{"compound": "wurtzite AlAs", "space_group": "P63mc", "system": "(10-10) surface, 6.9 Å film", "experiment": "bulk AlAs (F-43m): smallest direct gap 3.02 eV (at room temperature)", "method": "rev-vdW-DF2", "calculated Eg^dir [eV]": 1.931}
{"compound": "trigonal GePb3C3Sn", "space_group": "P3m1, trigonal", "system": "(11-20) facet, 3.9 Å thin film", "method": "PBEsol", "calculated Eg^dir [eV]": 0.743}